First-principles data

GGA-PBEsol gives Al₂NP [#8] (remark: without LO-TO splitting) a highest phonon wavenumber at q = 0 (without LO–TO splitting) of 635 cm^-1.
HSE gives the (110) facet of Rh₄CoGa₅ [#123] (4.2-Å-thick slab) (remark: doubtful: it includes the strain energy of another functional's geometry) a surface energy per unit area of 1.55 J/m^2.
HSE predicts that the (100) facet of Mg₂AgGaSe₄ [#121] (14.9-Å-thick slab) has a calculated band gap of 1.83 eV.
rVV10 gives TiP₂O₆F₂ [#147] (remark: doubtful) a hole effective mass (harmonic mean over directions) of 3.565 m₀.
HSE predicts that AgSn₅Sb₄ [#139] has a N(E) within ~0.2 eV of E_F of 0.462 states/eV per atom.
GGA-PBEsol gives the (001) facet of Fe₂PdNi₆ [#12] (7.1-Å-thick slab) a surface energy per unit area of 2.93 J/m^2.
r²SCAN predicts that the (001) facet of Zr₂BN [#63] (9.5-Å-thick slab) has a surface energy per unit area of 2.57 J/m^2.
PET-OMat-S (machine-learned potential) predicts that Ca2PdIn [P4/mmm] (remark: doubtful: it relaxed to a cell whose proportions differ from the given one's by over 8%) has an enthalpy of formation of -0.56 eV atom⁻¹.
r²SCAN+D3(BJ)-ATM gives a neutral Pd vacancy (site 3 of 5) in WPd12Sn3 [P4/mmm] (32-atom cell) a N(E) within ~0.4 eV of E_F of 0.499 states/eV per atom.
r²SCAN gives a neutral Na-on-K antisite (next to 4 As, 3 K, 3 Na and 1 Rb) in RbK₃Na₂As₂ [#156] (relative to the pure elements, supercell of 32 atoms) a formation enthalpy of 0.10 eV.
GGA-PBEsol gives the (110) surface of CrRh [P4/mmm] (7.4 Å film) (remark: doubtful: the reference from which the result counts may be unsound) a surface energy per unit area of 3.02 J/m^2.
r²SCAN predicts that a slab model of the (110) surface of Ti₆C₅ (thickness ≈ 9 Å) has a N(E) within ~0.2 eV of E_F of 0.415 states/eV per atom.
r²SCAN+rVV10 predicts that SrFeRuO6 [P312] (remark: doubtful: it includes the strain energy of another functional's geometry) has an enthalpy of formation of -1.73 eV atom⁻¹.
r²SCAN gives chalcopyrite-type ZnGeP₂ a volume per atom of 19.9 Å³ per atom. When it is measured, the volume is 20.05 Å³/atom (diffraction).
PET-OMAD-S (machine-learned potential) gives Ga on the Ge site (site 12 of 13) in SnGe₁₃ [#1] (sublattice concentration 1/26) an energy of substitution of -0.06 eV.
DFT-LDA gives Sn₂ZnO₃ [#59] a hole effective mass (harmonic mean over directions) of 0.581 m₀.